[r2SCAN] Zr3Ti2N5 in I4/mmm, (001) surface, 11.1 Å film: γ_surf = 1.27 J m-2
[PBEsol] Y6ScGaN8 in R-3m, neutral Y vacancy (site 2 of 3), 48-atom cell (remark: doubtful: the moment doesn't fit the electron count, so bands are partly filled on this k-mesh): total magnetic moment per cell = 2.276 Bohr magnetons, largest on-site spin moment = 0.259 Bohr magnetons
[mBEEF] cubic antiperovskite Ca3GeO in Pm-3m, Ti substituting for Ca, 1 in 24: total magnetic moment per cell = 2 Bohr magnetons, largest on-site spin moment = 1.615 Bohr magnetons
[r2SCAN] Rb2CdZn2S4 in C2/m, neutral Cd vacancy, 36-atom cell, from the pure elements: formation enthalpy = 3.69 eV
[PBEsol] Al3PAs2 in Imm2, no. 44: one-third of the trace of the high-frequency dielectric tensor = 9.120, mean long-wavelength refractive index = 3.020
[BEEF-vdW] niobium molybdenum aluminum carbide Nb2MoAlC2 in P3m1, no. 156, neutral V(Mo) (3-fold site), calculated in a cell of 48 atoms: density of states within about 0.4 eV of the Fermi energy = 0.420 states/eV per atom
[r2SCAN+D3(BJ)] HfSeHBr in R3m, sheet, 1 layer: ΔHf = -1.28 eV per atom
[vdW-DF-cx+SOC] intermetallic TiCrIrZn in F-43m, no. 216: density of states within about 0.2 eV of the Fermi energy = 0.284 states/eV per atom, largest on-site spin moment = 2.863 Bohr magnetons, maximum absolute site-resolved orbital moment m_orb = 0.048 Bohr magnetons
[r2SCAN+D3(BJ)-ATM+SOC] BaRh2GeP in I4mm, no. 107: ΔHf = -1.00 eV per atom
[DD-RSH-CAM] rhombohedral β-CuCNS: computed largest spacing between adjacent energy levels near the Fermi level = 4.547 eV, computed HOMO-LUMO gap = 4.547 eV [lab value: band gap = 3.6 eV (beta, hexagonal (rhombohedral), powder, UV-visible absorption)]
[PBEsol] intermetallic VPd5 in Cmmm, no. 65, (010) face, 11.4 Å thick: net magnetic moment μ = 0.06 μ_B/atom
[HSE06] intermetallic Sr2Zn3 in Cmce, no. 64, (110) face, 5.0 Å thick: computed band-gap energy = 0.00 eV